DFT results

Crystal	Space group	System	Functional	Volume [A^3/atom]	experiment
bct tin	#139	-	GFN1-xTB (tight binding)	19.8	volume 29.51 Å³/atom (diffraction)
LiAgB₂C₂	#164	-	GGA-PBE	8.9	-
Ti2HgN2	P4mm	at 10 GPa	AM05	14.4	-
ordered W₀.₅Mo₀.₅Se₃	#123	-	PET-MAD-S 1.6 (machine-learned potential)	29.3	-
TiWSn₄	#43	(001) plane strained biaxially by +4.5%	PET-MAD-S 1.6 (machine-learned potential)	22.4	-
rock-salt CdS	Fm-3m	-	r²SCAN	20.4	CdS (F-43m): volume 24.81 Å³/atom (diffraction)
K₄Cd₂CS₂	#123	-	r²SCAN	27.0	-
Cd₆Se₅Te	#8	-	Stillinger-Weber (force field)	28.7	-
ordered W₀.₂₅Mo₀.₇₅N	#44	-	DFT-LDA	9.8	-
Ge3Si2C3	Pm	+2.4% biaxial strain in the (100) plane	GGA-PBEsol	14.1	-
HfPdSi	#62	P = 10 GPa	GGA-PBE	15.5	HfPdSi (Pnma) at ambient pressure: volume 16.05 Å³/atom (diffraction)
Pb₂NbZrO₆	#225	-	MACE-MPA-0 (machine-learned potential)	14.3	-